Computed values

In experiments on FeAl2O4 (Fd-3m), the C44 is 133.5 GPa (hercynite, spinel, single crystal, 298 K). vdW-DF-cx predicts that FeAl2O4 (space group Fd-3m) has a stiffness matrix element C33 of 246 GPa, a stiffness matrix element C44 of 105 GPa and a stiffness matrix element C66 of 105 GPa.
When Cd4P2I3 (Pbca) is measured, a = 12.654, b = 12.89, c = 12.725 Å (diffraction, on the paper's own axes). PBE gives Cd4P2I3 (space group Pbca) a unit-cell parameter a of 12.787 Å, a unit cell dimension b of 13.229 Å and a lattice constant c of 12.897 Å.
BLYP predicts that delafossite CuInO2 (space group R-3m) has an ω_max(Γ) with LO-TO splitting of 640 cm-1.
Measurements on CsLu7S11 (Cmce) find a = 15.228, b = 13.357, c = 18.777 Å (293 K, diffraction, on the paper's own axes). vdW-DF-cx gives CsLu7S11 (space group Cmce) a unit-cell parameter a of 15.107 Å, a unit cell dimension b of 13.253 Å and a lattice constant c of 18.643 Å.